Simulation summary

We ran r2SCAN shifted to the HSE06 gap on orthorhombic Ti₃SnO₈ (titanium tin oxide) in Immm and found that its a-axis refractive index at 589 nm is 2.52, its index of refraction for b-polarized light (589 nm) is 2.38 and its index of refraction for c-polarized light (589 nm) is 2.30.
When TmRuGe in Pnma is calculated with DFT (r2SCAN), the single-crystal elastic constant C11 is 213 GPa, the single-crystal elastic constant C12 is 88.4 GPa, the single-crystal elastic constant C13 is 91.0 GPa, the single-crystal elastic constant C22 is 214 GPa, the single-crystal elastic constant C23 is 138 GPa and the single-crystal elastic constant C33 is 204 GPa.
When hexagonal Hf₆CoSi₂ (hafnium cobalt silicide) in P6̄2m is calculated with DFT (r2SCAN), the average Hf Bader charge is 1.00 e, the average Co Bader charge is -2.16 e and the average Si Bader charge is -1.94 e.
We ran DFT (r2SCAN) on AgPtTeO6 in C2/c and found that its dNN(Te–O) is 1.93 Å, its dNN(Pt–O) is 1.99 Å and its dNN(Ag–O) is 2.20 Å.
We ran DFT (r2SCAN) on orthorhombic CuScOS in P222₁ and found that its volume is 17.4 Å³/atom.
We ran r2SCAN+rVV10 on the 121Sb nuclear gamma resonance (NGR) spectrum of orthorhombic SbF₃ in Ama2 and found that its Sb Mössbauer isomer shift with respect to InSb is -7.00 mm/s, its Sb quadrupole coupling constant is 15.69 mm/s, its antimony electric field gradient (Vzz) is -35.8 ×10²¹ V/m² and its Sb-site field-gradient asymmetry parameter is 0.03.
We ran DFT (r2SCAN) on monoclinic Pd₄CuSb (palladium copper antimonide) in C2/m and found that its Sb quadrupolar coupling magnitude is 66.0 MHz and its position of the highest-frequency peak in the antimony NQR spectrum is 19.7 MHz.
When rhombohedral Sr-Ag-Au-In compound SrAgAuIn in R3m is calculated with DFT (r2SCAN), the mean Bader basin volume V_Bader of Sr is 20.6 Å³, the mean Bader basin volume V_Bader of Ag is 26.5 Å³, the mean Bader basin volume V_Bader of Au is 30.6 Å³ and the mean Bader basin volume V_Bader of In is 25.5 Å³.
We ran DFT (r2SCAN) on rhombohedral Hf-Ru-Al compound Hf₂RuAl₃ in R3̄m and found that its ρλ along the worst axis is 13.5 ×10⁻¹⁶ Ω m².
When hexagonal InTaSe₂ (indium tantalum selenide) in P6̄m2 is calculated with DFT (r2SCAN), the absorption cross section per unit volume of a small sphere in water from 400 to 700 nm is 11 μm²/μm³ and the absorption cross section per unit volume of a small sphere in water from 700 to 1350 nm is 6.9 μm²/μm³.
We ran hybrid DFT (HSE06) on C8H2O3Br2 in P-1 and found that its calculated band gap is 3.36 eV.
We ran r2SCAN+rVV10 on monoclinic Rb₂TiI₄F₂ in C2/m and found that its Ti quadrupolar coupling magnitude is 77.6 MHz, its position of the highest-frequency peak in the titanium NQR spectrum is 16.6 MHz, its iodine electric field gradient (Vzz) is 30.8 ×10²¹ V/m², its I-site field-gradient asymmetry parameter is 0.20, its I quadrupolar coupling magnitude is 513 MHz and its position of the highest-frequency peak in the iodine NQR spectrum is 153 MHz.
When cubic Cu-Zn-Sn compound Cu₄ZnSn in F4̄3m is calculated with DFT (r2SCAN), the unscreened Drude plasma energy is 5.83 eV, the energy of the lowest plasmon mode is 14.11 eV, the −ε′/ε″ (633 nm) is 1.0, the solar absorptance of an opaque sample is 27 %, the visible transmittance T_vis at a film thickness of 10 nm is 21 % and the mean interband ε″ (800–2500 nm) is 61.
When tetragonal Yb-Sn compound YbSn in P4/mmm is calculated with DFT (r2SCAN), the volume is 26.4 Å³/atom. Experimentally, it has a volume of 27.06 Å³/atom (diffraction).
We ran r2SCAN+U on hexagonal HoMnO₃ in P6₃cm (remark: 4f levels left out; 4f moments left out) and found that its band gap pressure coefficient is 10.6 meV/GPa, its calculated hydrostatic deformation potential of the gap (dE_g/dlnV) is -1.80 eV, its calculated slope of the minimum direct gap vs. ln(V/V0) is -1.80 eV, its log-log slope of magnetic moment versus volume is 0.30 and its bulk modulus under hydrostatic loading is 169 GPa.
When tetragonal Y-Mg-In compound Y₆MgIn in P4/mmm is calculated with DFT (r2SCAN), the Y 4d orbital occupancy per atom is 2.1, the occupied Y 4d band centre relative to EF is -1.01 eV, the In 5s orbital occupancy per atom is 1.2, the occupied In 5s band centre relative to EF is -5.57 eV, the In 5p orbital occupancy per atom is 2.7 and the occupied In 5p band centre relative to EF is -1.58 eV.
When monoclinic MnIF in P2₁/c is calculated with r2SCAN+U+rVV10, the I quadrupolar coupling magnitude is 113 MHz, the position of the highest-frequency peak in the iodine NQR spectrum is 30.9 MHz, the fluorine electric field gradient (Vzz) is -5.33 ×10²¹ V/m² and the F-site field-gradient asymmetry parameter is 0.16.
When trigonal RbPu₂Br₆ (rubidium plutonium bromide) in P3̄1m is calculated with hybrid DFT (HSE06), the calculated band gap is 0.65 eV.
When hexagonal Ba₂Ca₃Si₇ (barium calcium silicide) in P6̄2m is calculated with DFT (r2SCAN), the bulk modulus B is 55 GPa.
We ran r2SCAN+U on cubic Ba₂NiTaO₆ (barium nickel tantalum oxide) in Fm3̄m and found that its D(EF) with spin-orbit interaction is 0.17 per eV per atom.
We ran r2SCAN+U on tetragonal Na₂FeF₆ (sodium iron fluoride) in I4/mmm and found that its electron effective mass m* is 1.40 m0.
When monoclinic La-Ru-Zn compound La₃Ru₃Zn in P2₁/m is calculated with DFT (r2SCAN), the E_f is -0.25 eV atom⁻¹.
When monoclinic Pu₂HBr₃ in C2/m is calculated with r2SCAN+U, the magnetic moment is 2.00 μB per atom.
When HgIrBr6 in C2/m is calculated with hybrid DFT (HSE06), the calculated smallest valence-to-conduction band separation at the same k-point is 0.87 eV.
We ran r2SCAN+rVV10 on Ba2AuBi2 in C2/m and found that its Ba 5d partial density of states at the Fermi level per eV per Ba atom is 0.043, its Au 5d partial density of states at the Fermi level per eV per Au atom is 0.020, its Bi 6s partial density of states at the Fermi level per eV per Bi atom is 0.010 and its Bi 6p partial density of states at the Fermi level per eV per Bi atom is 0.092.
When monoclinic Rb₂MgNpS₄ (rubidium magnesium neptunium sulfide) in P2/m is calculated with r2SCAN+rVV10, the volume is 25.9 Å³/atom.
We ran r2SCAN+rVV10 shifted to the HSE06 gap on monoclinic CsCdRuBr₆ (cesium cadmium ruthenium bromide) in C2 and found that its refractive index n at 589 nm for polarisation normal to (100) is 1.91, its index of refraction for c-polarized light (589 nm) is 2.22 and its index of refraction for b-polarized light (589 nm) is 2.58.
When triclinic Na₂AgCuF₈ (sodium silver copper fluoride) in P1̄ is calculated with r2SCAN shifted to the HSE06 gap, the 589 nm refractive index for polarization 49° off the c-axis is 1.39, the n (λ = 589 nm, E at 42° to a) is 1.74 and the 589 nm refractive index for polarization 41° off the c-axis is 1.77.
When monoclinic Mg-Ag-Au compound Mg₈Ag₂Au in C2/m is calculated with DFT (r2SCAN), the E_f is -0.21 eV atom⁻¹.
We ran DFT (r2SCAN) on orthorhombic Cu₂GeTeSe₂ in Imm2 and found that its ωp is 0.45 eV, its vF,rms is 2.80 ×10⁵ m/s, its resistivity–mean free path product (ρλ) is 710 ×10⁻¹⁶ Ω m², its ωp,min is 0.32 eV, its largest principal value of ωp is 0.60 eV and its ρλ product along the best axis is 438 ×10⁻¹⁶ Ω m².
When tetragonal ordered TiIn₀.₂Al₀.₈ in P4/mmm is calculated with DFT (r2SCAN), the indium electric field gradient (Vzz) is -11.9 ×10²¹ V/m², the In-site field-gradient asymmetry parameter is 0.00, the In quadrupolar coupling magnitude is 222 MHz and the position of the highest-frequency peak in the indium NQR spectrum is 37.0 MHz.
When orthorhombic ordered Ba₀.₅Ca₀.₅Ge₂ in Immm is calculated with DFT (r2SCAN), the distance between nearest germanium atoms is 2.52 Å, the dNN(Ca–Ge) is 3.23 Å and the dNN(Ba–Ge) is 3.49 Å.